Computed values

At the PET-OMAD-S (machine-learned potential) level, AgAuYSc (F-43m, #216) shows a bulk modulus of 88 GPa. At the GGA-PBEsol level, cubic WO3 shows a volume of 13.8 Å³/atom. As measured, WO3 (P21/c) has a volume of 13.24 Å³/atom (diffraction). At the r²SCAN level, Zn5Se3STe (Cm) (-1% biaxial strain in the (001) plane) shows a lowest optical phonon at the zone centre (negative if imaginary) of 48.76 cm⁻¹, a mean electronic relative permittivity of 6.548 and a long-wavelength refractive index (mean over directions) of 2.559. At the PET-OMAD-S (machine-learned potential) level, AlAgZr2 (P4/mmm, #123) ([110] axis strained uniaxially by +0.5%) shows a lowest optical phonon at the zone centre (negative if imaginary) of 102.5 cm⁻¹. According to GGA-PBEsol, Pt2Ru (P-3m1, #164) has a bulk modulus of 306 GPa. According to GGA-PBEsol, GaLaSe2 (P21, #4) has a lowest optical phonon at the zone centre (negative if imaginary) of 20.92 cm⁻¹. At the r²SCAN level, Ni2Pt4ZrHf (I4/mmm, #139) shows an energy of formation of -0.94 eV/atom. According to MN15, NiC2N2S2 (P-1, #2) has a largest spin moment on one atom of 1.513 μB. Measurements on NiC2N2S2 (C2/m) find an ordered moment of 1.75 μB (for Ni, at 1.5 K, by neutron diffraction, on a powder). At the r²SCAN level, GaBP2 (P3m1, #156) (under biaxial strain of -3% in the (0001) plane) shows a volume of 15.0 Å³/atom. At the GGA-PBEsol level, Ru3Ta2La (P4/mmm, #123) shows an elastic constant C33 of 313.1 GPa, an elastic constant C44 of 46.20 GPa, a Drude plasma energy (mean over directions) of 4.463 eV, a Drude plasma energy (in the basal plane) of 4.685 eV, a Drude plasma energy (along c) of 3.983 eV and a resistivity times mean free path, ρλ (mean over directions) of 11.96 10⁻¹⁶ Ω m². According to r²SCAN, ScCdAlO4 (R3m) (remark: doubtful) has a mean lattice thermal conductivity at 300 K of 8.492 W/(m K), a lattice thermal conductivity across the c axis at 300 K of 10.69 W/(m K) and a mean lattice thermal conductivity at 300 K with a single isotope of each element of 8.588 W/(m K). According to GGA-PBEsol, FeB (Cmcm, #63) has a lowest optical phonon at the zone centre (negative if imaginary) of 232.9 cm⁻¹.